Simulation summary

| crystal | symmetry | case | theory | result | experiment |
|---|---|---|---|---|---|
| HfGeO4 | I41/a | - | r²SCAN | electronic permittivity 4.34; lowest optical vibration at Γ 144 cm⁻¹; highest vibration at Γ, with the longitudinal shift 830 cm⁻¹; mean frequency of the polar vibrations 250 cm⁻¹; least principal static permittivity 13.9 | - |
| ordered MoTe0.5Se1.5 | P3m1, No. 156 | - | HSE06+D3 | calculated band gap 0.93 eV | MoTe0.5Se1.5 (alloy, P63/mmc): optical gap 1.42 eV (1 layer, photoluminescence peak) |
| Ho2O2Se | P-3m1 | - | HSE | lattice thermal conductivity along a at 300 K by the Boltzmann equation in HSE06 16.70 W/(m K); lattice thermal conductivity along b at 300 K by the Boltzmann equation in HSE06 16.70 W/(m K); lattice thermal conductivity along c at 300 K by the Boltzmann equation in HSE06 9.93 W/(m K); free path beyond which half of the heat is carried at 300 K by the Boltzmann equation in HSE06 42.3 nm; mean lattice thermal conductivity with one isotope of each element at 300 K by the Boltzmann equation in HSE06 14.78 W/(m K); share of the heat-carrying phonons' scattering that is by four-phonon collisions at 300 K by the Boltzmann equation in HSE06 6.5 % | - |
| Sc2Zr2Co2In5 | P2/m | - | r²SCAN | shear modulus 49 GPa; Young's modulus 122 GPa | - |
| Cu5Mn7O16 | C2/m, No. 12 | - | r2SCAN+U | volume 10.5 Å³/atom | - |
| In2Rh2Sn | P-3m1, No. 164 | - | r2SCAN+rVV10 | magnetic moment 0.00 μB/atom | - |
| BiInTi6 | Amm2, No. 38 | - | GGA-PBEsol | calculated band gap 0.00 eV | - |
| Cr8Re | I4/mmm, No. 139 | (100) surface plane | r²SCAN | work function 3.95 eV | - |